DFT results

r2SCAN+rVV10 gives RbY3Hf2O9 (P21/m) a volume of 14.0 A^3/atom. r2SCAN meta-GGA predicts that orthorhombic Hf₃TaC₄ (Cmmm) has a volume of 12.1 A^3/atom. r2SCAN+U+rVV10 gives monoclinic Cu₁₂Al₁₃SiO₂₇F (Pm) a volume of 9.8 A^3/atom. r2SCAN meta-GGA gives triclinic HfZr₃Sn₄O₁₂ (P1) a volume of 14.2 A^3/atom. r2SCAN meta-GGA gives Dy5AsS5 (C2/m) a volume of 23.5 A^3/atom. r2SCAN meta-GGA gives hexagonal HfRhAs (P6₃mc) a volume of 18.1 A^3/atom. r2SCAN meta-GGA predicts that monoclinic Er₄RuOs (C2/c) has a volume of 23.8 A^3/atom. r2SCAN+rVV10 predicts that monoclinic ScZrGe₂ (P2/c) has a volume of 18.8 A^3/atom. DFT (PBEsol) predicts that rhombohedral ScTi₅NbN₇ (R3̄m) has a volume of 9.7 A^3/atom. HSE06 hybrid DFT predicts that tetragonal Zn₃MoS₄ (P4̄2m) has a volume of 20.8 A^3/atom. r2SCAN+U gives monoclinic Mo₃O₈ (P2₁/m) a volume of 13.9 A^3/atom. r2SCAN meta-GGA predicts that tetragonal ScSiSe (P4/nmm) has a volume of 18.8 A^3/atom. r2SCAN meta-GGA gives cubic IrBi₂ (Pa3̄) a volume of 24.9 A^3/atom. r2SCAN+rVV10 gives orthorhombic Ac₂GaN₃ (Pnma) a volume of 16.7 A^3/atom. r2SCAN meta-GGA gives Mg2Zr6N9 (Cmcm) a volume of 11.8 A^3/atom. r2SCAN meta-GGA gives SrAg3F6 (Cmmm) a volume of 16.9 A^3/atom. r2SCAN meta-GGA predicts that lizardite (Mg₃Si₂O₅(OH)₄) (P31m) has a volume of 9.9 A^3/atom. In experiments on Mg3Si2O5(OH)4 (P31m), the volume is 9.90 Å³/atom (diffraction). r2SCAN meta-GGA gives TiMo2B2 (P4/mbm) a volume of 11.2 A^3/atom. r2SCAN+rVV10 predicts that orthorhombic ordered Mg₀.₂₅Cd₀.₇₅Te (Amm2) has a volume of 34.3 A^3/atom. r2SCAN meta-GGA gives monoclinic K₃Gd₃O₅NH (Cm) a volume of 15.8 A^3/atom. r2SCAN meta-GGA gives A15 V₃Pt a volume of 13.8 A^3/atom. As measured, V3Pt (Pm-3n) has a volume of 13.89 Å³/atom (diffraction). r2SCAN meta-GGA gives orthorhombic LiZr₃Pd₂N (Pmma) a volume of 16.7 A^3/atom. DFT-LDA predicts that MoIrPt7 (Fmm2) has a volume of 14.6 A^3/atom. r2SCAN meta-GGA predicts that cubic SnF₃ (Fm3̄m) has a volume of 20.6 A^3/atom.